First-principles data

- CaAl2HfO6 (Imm2): PET-OMAD-S (machine-learned potential) volume per atom 9.9 Å^3/atom
- Zr3N4 (I-43d): PBEsol calculated E_g 1.46 eV [measured: Zr3N4 (cubic Th3P4 type, I-43d): band gap = 1.6 eV (direct; spectroscopy combined with theory, soft X-ray spectroscopy)]
- Sn3SiO8 (P2), [100] axis strained uniaxially by +1%: PBEsol volume per atom 10.9 Å^3/atom
- TiO2 (P3221), (11-20) in-plane biaxial strain of -2.4%: PBEsol lowest optical phonon frequency at Γ (imaginary shown as negative) 71.45 cm^-1, direction-averaged optical dielectric constant 3.748, n_∞ (orientational average) 1.936 [measured: unstrained TiO2 (phase not stated): refractive index = 2.71 (polymorph); unstrained TiO2 (rutile, P42/mnm): electronic permittivity = 7.37 (weighted mean over directions)]
- V2Se3Te, two-dimensional (2D) nanosheet: PET-OMat-S (machine-learned potential) in-plane ⟨Y_2D⟩ 59.93 N/m
- MnPdNi2 (Pmmm): LDA density of states N(E) averaged over approximately E_F ± 0.4 eV 1.142 states/eV per atom, maximum spin magnetic moment on a single atom 2.998 μB
- VSn2S5Se (P3m1): r2SCAN+rVV10 density of states N(E) averaged over approximately E_F ± 0.2 eV 0.197 states/eV per atom, spin polarization near the Fermi level 86.37 %, maximum spin magnetic moment on a single atom 1.382 μB
- YNbO4 (P2/c), Pc before optimization: PBEsol volume per atom 12.0 Å^3/atom [measured: YNbO4 (C2/c): volume = 12.36 Å³/atom (diffraction)]
- Se (Pmma): r2SCAN+D4 density of states N(E) averaged over approximately E_F ± 0.2 eV 0.453 states/eV per atom
- AgCrP2Se6, two-dimensional (2D) nanosheet, uniaxial strain of +3.6% in the sheet plane, transverse to the shortest primitive vector: PBEsol EA 4.55 eV
- LaY3O6 (R-3), R3 atomic arrangement with 12% mixed pairs: MACE-MPA-0 (machine-learned potential) volume per atom 15.6 Å^3/atom
- VNbO4 (Cmmm), (001) in-plane biaxial strain of +1.6%: PBEsol magnetization M 0.29 μB per atom
- HfZr3O8 (C222), (100) in-plane biaxial strain of -1.5%: LDA a-axis length 5.721 angstrom, unit-cell edge length b 10.39 angstrom, lattice constant c 5.529 angstrom, calculated density 5.862 g cm⁻³, nearest-neighbor distance averaged over all atoms 2.044 angstrom, shortest Zr nearest-neighbour distance 2.050 angstrom
- ZrSiC2 (P3m1): PBEsol (remark: without LO-TO splitting) maximum zone-center phonon frequency (no LO-TO splitting) 844 cm^-1
- SnGe7SSe7 (Pm): rVV10 a-axis length 4.515 angstrom, unit-cell edge length b 3.955 angstrom, lattice constant c 22.58 angstrom, calculated density 4.992 g cm⁻³, nearest-neighbor distance averaged over all atoms 2.607 angstrom, interaxial angle β in the conventional cell 90.47 deg
- rock-salt BaS (Fm-3m), +2% uniaxial strain along [110], other dimensions held: AM05 lowest optical phonon frequency at Γ (imaginary shown as negative) 137.4 cm^-1